Simulation summary

- spinel Dy2CdS4: r2SCAN+rVV10 energy of formation -2.0 eV per atom
- Cs2AgCuF5 (I4mm): r²SCAN density 5.21 g/cm³, energy above competing phases 47 meV/atom, cohesive energy 3.59 eV/atom
- post-perovskite Mn2O3 (Cmcm): r²SCAN largest atomic moment 4.00 μB, magnetisation 0.00 T, lead of parallel spins over the best other order -45 meV per magnetic atom [experimental value: Mn2O3 (Pbca): ordered moment 3.1 μB (for Mn, 2 K, neutron powder diffraction)]
- Li2SiAs2 (P212121): HSE calculated least direct gap 2.00 eV
- η-Mn3N2 (I4/mmm), transition: Néel: r2SCAN linear response, Monte Carlo Néel temperature by linear response 1201 K [experimental value: Néel temperature 927 K]
- WICl2 (Cmcm): r2SCAN+U+rVV10 volume 31 Å³ per atom
- TiNb (Fd-3m): GGA-PBE volume 18 Å³ per atom
- BaTiO3 (P41): r²SCAN calculated least direct gap 3.07 eV [experimental value: BaTiO3 (P4mm): smallest direct gap 3.05 eV (298 K, optical absorption)]
- LuZr2O5F (P3m1): r2SCANh energy of formation -3.8 eV per atom
- BPO4 (P2/c): r²SCAN net moment 0.0 μB per atom
- Ca2Mn2(CN2)N2 (R-3m): r2SCAN+rVV10 density 3.62 g/cm³, cohesive energy 5.14 eV/atom
- MnS (P4/nmm): r2SCAN+rVV10 fit to orders magnon bandwidth by the fit to orders 152 meV, Curie-Weiss temperature by the fit to orders -2690 K, magnon speed by the fit to orders 41.1 km/s [experimental value: MnS (Fm-3m): Curie-Weiss temperature -528 K (fcc magnetic ion lattice)]
- BaBe2Sb2 (P-3m1): HSE calculated least direct gap 0.91 eV
- BaTiWN4 (I-4): HSE calculated least direct gap 3.18 eV, density 5.31 g/cm³, energy above competing phases -29 meV/atom
- Zr3Si2B4 (Cmmm): GGA-PBE energy of formation -0.6 eV per atom
- Y3Mn2N5 (Immm): r²SCAN bulk modulus 175 GPa